{"formula": "Sr2Au3Ga2", "sg": "Cmcm", "xc": "r2SCAN", "volume [Å^3/atom]": 23}
{"formula": "eta2-CuAl (010)", "sg": "#12", "xc": "r2SCAN", "surface energy per unit area [J/m2]": 1.4}
{"formula": "CuSn12Si16P3", "sg": "#1", "xc": "the study of doping limits (r2SCAN, against HSE06's band edges)", "n-type Fermi-level pinning position below the conduction band edge [eV]": 0.78, "VBM-referenced Fermi energy at the hole-doping limit [eV]": 0.15}
{"formula": "BiS2 (bismuth disulfide)", "sg": "#12", "case": "(001) surface", "xc": "HSE06, as a correction to r2SCAN+rVV10", "remark": "from the mean of two unlike faces", "IP_HSE06 [eV]": 5.24, "depth of the HSE06 conduction band edge below the vacuum level at the most stable surface [eV]": 3.62}
{"formula": "Ba2Pd10H", "sg": "#35", "xc": "r2SCAN", "volume [Å^3/atom]": 18}
{"formula": "Tb7CoI12", "sg": "R-3", "xc": "r2SCAN", "bulk modulus K [GPa]": 18}
{"formula": "scheelite-type lutetium vanadate", "sg": "#88", "xc": "r2SCAN", "volume [Å^3/atom]": 11, "experiment": "LuVO4 (I41/amd): volume 12.80 Å³/atom (298 K, diffraction)"}
{"formula": "MgSn2O3", "sg": "#62", "xc": "r2SCAN", "formation energy [eV per atom]": -1.8}
{"formula": "PuSi (plutonium monosilicide)", "sg": "#62", "xc": "r2SCAN", "bulk modulus K [GPa]": 79}
{"formula": "ScP3O9 (scandium metaphosphate)", "sg": "#9", "xc": "r2SCAN", "total magnetic moment per atom [Bohr magnetons per atom]": 0.0}
{"formula": "V5Mo4Al", "sg": "#12", "xc": "r2SCAN+rVV10", "total magnetic moment per atom [Bohr magnetons per atom]": 0.0}
{"formula": "K2TeSe2", "sg": "Cmc21", "xc": "r2SCAN+rVV10", "formation energy [eV per atom]": -1.0}
{"formula": "K4CdCl6 (tetrapotassium cadmium hexachloride)", "sg": "#167", "xc": "r2SCAN+rVV10", "mass per unit volume [g/cm³]": 2.61, "ΔE vs. competing phases [meV per atom]": -7, "cohesive energy [eV per atom]": 3.25, "experiment": "density 2.655 g/cm³ (single crystal, 293 K, flotation)"}
{"formula": "ZrTa3N6", "sg": "Pmc21", "case": "(010) surface", "xc": "r2SCAN", "workfunction [eV]": 6.0}
{"formula": "Al5Ge (101)", "sg": "#65", "xc": "PBEsol", "surface energy per unit area [J/m2]": 1.0}
{"formula": "Li8YMg48Sc7O64", "sg": "#139", "xc": "r2SCAN", "formation energy [eV per atom]": -3.0}
{"formula": "Zr36F", "sg": "#187", "case": "no spin", "xc": "r2SCAN", "mass per unit volume [g/cm³]": 6.41, "cohesive energy [eV per atom]": 5.65, "DOS(EF) [per eV per atom]": 0.769}
{"formula": "Ca2Si5N8", "sg": "Cc", "xc": "r2SCAN+rVV10", "formation energy [eV per atom]": -1.5}
{"formula": "MgZrN2", "sg": "#141", "xc": "r2SCAN (on a learned potential's structures, which DFT didn't relax again where its forces were small, with any size correction from that potential's own relaxations)", "copper interstitial migration energy along the most favorable pathway [eV]": 0.813}
{"formula": "KAgTe", "sg": "#129", "xc": "r2SCAN", "mass per unit volume [g/cm³]": 4.97, "ΔE vs. competing phases [meV per atom]": 26, "cohesive energy [eV per atom]": 2.74}
{"formula": "InAl3As4", "sg": "#215", "xc": "HSE06", "total magnetic moment per atom [Bohr magnetons per atom]": 0.0}
{"formula": "Mo2MnB2", "sg": "P4/mbm", "xc": "r2SCAN", "volume [Å^3/atom]": 11}
{"formula": "Pd3Sb2S2", "sg": "C2/m", "xc": "r2SCAN", "G [GPa]": 18, "elastic modulus [GPa]": 49}
{"formula": "CaRhBi2", "sg": "#129", "xc": "r2SCAN+rVV10", "volume [Å^3/atom]": 25}